Simulation summary

formula	space group	case	lab value	functional	result
Ni2PdRuGe4	Pm	+1.5% (001) biaxial strain, out-of-plane dimension fixed	-	LDA	density of states within about 0.2 eV of the Fermi level 0.392 states/eV per atom
Bi2Cu2AgNi3	Pmm2	[010] axis strained by -2.4%, remaining dimensions unchanged	-	LDA	density of states within about 0.2 eV of the Fermi level 0.620 states/eV per atom
TiMoS4	-	sheet	-	GGA-PBEsol	density of states within about 0.2 eV of the Fermi level 0.547 states/eV per atom
BiHg2Cl	R3m	-	-	GGA-PBE	density of states within about 0.2 eV of the Fermi level 0.202 states/eV per atom; mean Fermi velocity 3.406 10⁵ m/s
CrMoB8	C2/m	at a pressure of 9 GPa	-	GGA-PBE	density of states within about 0.2 eV of the Fermi level 0.097 states/eV per atom
TaPb2BiO6	P4/mmm	at a pressure of 12 GPa	-	GGA-PBE	density of states within about 0.2 eV of the Fermi level 0.212 states/eV per atom
ordered AlAs0.5Sb0.5	P4/mmm	at a pressure of 2 GPa	-	r²SCAN	density of states within about 0.2 eV of the Fermi level 0.484 states/eV per atom
FeNi	Pm-3m	at a pressure of 5 GPa	FeNi (alloy, Fm-3m) at ambient pressure: ordered moment 2.6 μB (for Fe, neutron diffuse scattering)	LDA	density of states within about 0.2 eV of the Fermi level 1.533 states/eV per atom; spin polarisation near the Fermi level -83.77 %; largest spin moment on one atom 2.582 μB